We ran r²SCAN+rVV10 on CsPbBr3 in P4/mbm and found that its share of Pb s in the valence edge is 27 %.
When Ga2K2GeAs4 in #72 (gap: HSE06, wavelength: 808, thickness: 500) is calculated with r²SCAN with independent particles and HSE06's gap, at long wavelengths, the long-wave refractive index by independent particles is 2.89 and the long-wave birefringence by independent particles is 0.302.
When tetragonal tungsten bronze Ta5Ba3O15 is calculated with r²SCAN, the formation energy is -3.27 eV/atom.
We ran r²SCAN on VTiB in #189 and found that its calculated band gap is 0.00 eV.
We ran GGA-PBE on Ga5Co2Mg in #58 and found that its formation energy is -0.28 eV/atom.
When Mg2FeCo3 in P63/mmc is calculated with GGA-PBE, the formation energy is -0.02 eV/atom.
When tetragonal Ba122 is calculated with GGA-PBE, the largest atomic moment is 1.89 μB, the magnetisation is 0.00 T, the size of the spin polarisation at Fermi level is 0.0 % and the lead of parallel spins over the best other order is -66 meV per magnetic atom. Experiment gives it an ordered moment of 0.87 μB (for Fe).
When PtTe in #166 is calculated with r²SCAN+D4, the formation energy is -0.38 eV/atom.
When NiCoCa2Ge4 in #38 is calculated with r²SCAN, the net magnetic moment is 0.00 μB/atom.
We ran r²SCAN+U on Fe2EuLaO6 in #31 and found that its formation energy is -2.67 eV/atom.
We ran GGA-PBE on CaFe2Os2B4 in P-4 and found that its volume is 11.7 Å³/atom.
When Cu2PbBaO4 in #107 is calculated with HSE, the net magnetic moment is 0.00 μB/atom.
We ran r²SCAN+rVV10 on MnRbAs in #129 and found that its formation energy is -0.66 eV/atom.
We ran GGA-PBE on CaFeF5 in C2/c (compare: mixture) and found that its volume in PBE is 15.03 Å³ per atom, its formation energy in PBE is -2.927 eV per atom and its largest moment on an atom in PBE is 3.85 μB. In the lab, CaFeF5 (P21/c) shows a volume of 14.11 Å³/atom (diffraction).
When V2LiBr2Cl4 in #34 is calculated with r²SCAN, the formation energy is -1.59 eV/atom.
We ran r²SCAN+rVV10 on SrLi2I4 in #121 and found that its formation energy is -1.52 eV/atom.
We ran r²SCAN+rVV10 on Ti2RbOTe2 in #123 and found that its density is 5.21 g/cm³, its energy above competing phases is -48 meV/atom, its cohesive energy is 4.79 eV/atom and its states at Fermi level is 0.30 per eV per atom.
We ran r²SCAN on NiVO5P in #15 and found that its largest atomic moment is 1.68 μB, its magnetisation is 0.54 T and its lead of parallel spins over the best other order is 1.1 meV per magnetic atom.
We ran r²SCAN on GaCuTh in #194 and found that its shear modulus is 53 GPa and its Young's modulus is 136 GPa.
We ran r²SCAN on Co4MnY in #194 and found that its net magnetic moment is 1.60 μB/atom.
We ran r²SCAN+U on CoLiP2O7 in #1 and found that its volume is 10.4 Å³/atom.
We ran r²SCAN+rVV10 on Sr3Fe2O7H2 in #65 and found that its density is 4.67 g/cm³, its energy above competing phases is 32 meV/atom and its cohesive energy is 5.13 eV/atom.
We ran GGA-PBEsol on Cr3KSiO8 in #8 and found that its volume is 10.2 Å³/atom.
We ran r²SCAN+D4 on GST-415 in #87 and found that its net magnetic moment is 0.00 μB/atom.
We ran HSE on TiIn2Cl6 in #225 and found that its calculated least direct gap is 2.41 eV.
We ran r²SCAN+rVV10 on NBBF in #155 and found that its calculated band gap is 7.13 eV.
We ran HSE on CsBr3 in I4/mcm and found that its calculated band gap is 3.08 eV.
We ran r²SCAN+rVV10 on Pb5O4S in #59 and found that its net magnetic moment is 0.00 μB/atom.
When tungsten ditelluride in #160 is calculated with r²SCAN+D4, the volume is 26.1 Å³/atom.
We ran r²SCAN+U+rVV10 on ferrous chloride in #36 and found that its density is 3.24 g/cm³ and its energy above competing phases is -263 meV/atom. Experiment gives FeCl2 (CdCl2 type, R-3m) a density of 3.16 g/cm³ (artificial material).
When Mn4Ge2C in I4/mmm is calculated with the learned potential PET-OMATPES, at its own relaxed structure and not DFT's, the volume in a learned potential, at its own relaxed structure is 14.36 Å³ per atom, the formation energy in a learned potential, at its own relaxed structures is -0.186 eV per atom and the energy above rivals in a learned potential, at its own relaxed structures is 63 meV per atom.
When RuMoGe in #62 (without spin polarization) is calculated with r²SCAN, the formation energy is -0.07 eV/atom.